DFT results

BiScO3 (R3c) | PBE (remark: doubtful) | hole effective mass mh* harmonically averaged over directions: 2.422 m₀
α-AlNaO2 | PET-OMat-S (machine-learned potential) | atomic volume: 9.8 A^3/atom
Zn5Mg3O8 (P3m1), +4.5% shear strain between [11-20] and [0001] | PET-OMat-S (machine-learned potential) | strain energy per atom: 3.444 meV per atom | τ: 1.941 GPa
ScLaO3 (C2/m), at 6 GPa | LDA (remark: doubtful) | CBM effective mass: 1.32 m₀
rock-salt RbBr, +2% biaxial strain in the (001) plane | PBE | εs: 6.3; vs observed: unstrained RbBr (Fm-3m): static permittivity = 5 (at 2 MHz)
AlGa2As3 (P3m1), -1.5% biaxial strain in the (0001) plane | PBEsol | wavenumber of the lowest-lying optical phonon at the Brillouin zone centre (negative if imaginary): 53.21 cm-1
corundum-type In2O3 (R-3c), -2.4% biaxial strain in the (0001) plane, other dimensions held | PBE+D3 | CBM effective mass: 0.18 m₀; vs observed: unstrained In2O3 (cubic, Ia-3): electron mass = 0.3 m_e
antifluorite Li2S (Fm-3m), +2.4% biaxial strain in the (110) plane | PBE0@PBE | calculated Eg (direct): 5.656 eV
SnCuAl2 (P4mm) | LDA | calculated energy band gap: 0.00 eV
SnVS4 (P3m1), +1% biaxial strain in the (0001) plane, other dimensions held | PBE+D3(BJ) | net spin moment: 0.17 μB per atom
MgO | PET-OMat-S (machine-learned potential) | atomic volume: 9.6 A^3/atom; vs observed: volume = 9.33 Å³/atom (diffraction)
orthorhombic GeS, +1% uniaxial strain along [010] | GW (G₀W₀@PBE) | calculated Eg (direct): 1.588 eV; vs observed: unstrained GeS (Pnma): smallest direct gap = 1.59 eV (single crystal, 295 K, photoreflectance)
Si4GeC2Sn (Pm), Pm order with 71% unlike pairs | PBE | density of electronic states g(E) within roughly 0.4 eV on either side of the Fermi level: 0.164 states/eV per atom
Cu2AgMoTi (I4mm) | r²SCAN | density of electronic states g(E) within roughly 0.2 eV on either side of the Fermi level: 0.875 states/eV per atom
Zn5Hg2S6Se (R3m), -0.75% biaxial strain in the (0001) plane | WC | atomic volume: 21.4 A^3/atom
MoW2S6 (P3m1), +3% biaxial strain in the (0001) plane | PET-MAD-S 1.6+D3(BJ) (machine-learned potential) | strain energy per atom: 30.82 meV per atom | average in-plane stress (σxx + σyy)/2 (tensile > 0): 8.752 GPa
GaAlPSb (Pmm2) | PW91 (remark: doubtful: the gap is so narrow that the bands may be inverted) | hole effective mass mh* harmonically averaged over directions: 0.158 m₀
beta-InSe, +0.8% biaxial strain in the (0001) plane | PBE+D3(BJ) | strain along the (0001) plane normal: -0.543 %
PbO (P6_3/mmc) | PBEsol | calculated density: 10.86 g cm⁻³ | mean nearest-neighbour distance: 2.579 Å | c: 6.269 Å | avg. NN distance at the Pb site (6 neighbors): 2.579 Å; vs observed: PbO (phase not stated): density = 9.35 g/cm³
GaIn3Se4 (P3m1) | PET-OMAD-S+D3(BJ) (machine-learned potential) | C44: 6.16 GPa
SnCu2S3 (Cc), -3.6% uniaxial strain along [010] | PET-MAD-S 1.6 (machine-learned potential) | atomic volume: 19.7 A^3/atom; vs observed: unstrained SnCu2S3 (Cc): volume = 20.11 Å³/atom (diffraction)
KMgBiH6 (P3m1) | r²SCAN | incompressibility: 10 GPa
Mn3Fe3GaSi (R3m), +1.5% uniaxial strain along [0001] | LAK | net spin moment: 1.87 μB per atom
Al (Fm-3m) | EAM (force field) | atomic volume: 16.6 A^3/atom; vs observed: volume = 16.60 Å³/atom (diffraction)
CdS (P6_3mc) | HSE06@PBE | calculated Eg (direct): 2.020 eV; vs observed: CdS (sphalerite, F-43m): band gap = 2.4 eV
CdSnSe2, ultrathin sheet, +3% uniaxial strain along a shortest lattice vector | HSE06@PBE (remark: doubtful) | electron affinity: 4.06 eV
PbFe2SnO6 (R3) | PBE | calculated Eg (direct): 0.636 eV
Rh3PtNi2Al6 (P4mm), -1.5% biaxial strain in the (001) plane | r²SCAN | density of electronic states g(E) within roughly 0.4 eV on either side of the Fermi level: 0.354 states/eV per atom | strain energy per atom: 2.148 meV per atom | average in-plane stress (σxx + σyy)/2 (tensile > 0): -1.938 GPa
Zn2SbI (P3m1) | PBE+D3(BJ) | wavenumber of the lowest-lying optical phonon at the Brillouin zone centre (negative if imaginary): 17.80 cm-1
Ni2PdPtGe4 (Pm), +2% biaxial strain in the (001) plane | PBE | density of electronic states g(E) within roughly 0.2 eV on either side of the Fermi level: 0.304 states/eV per atom | strain energy per atom: 6.955 meV per atom | average in-plane stress (σxx + σyy)/2 (tensile > 0): 3.517 GPa
Zn4CuMn3 (Im-3m) | PBEsol | net spin moment: 0.00 μB per atom
Ru2CaSrO6 (I-42m), at 8 GPa | PBEsol | relative volume variation: -3.906 %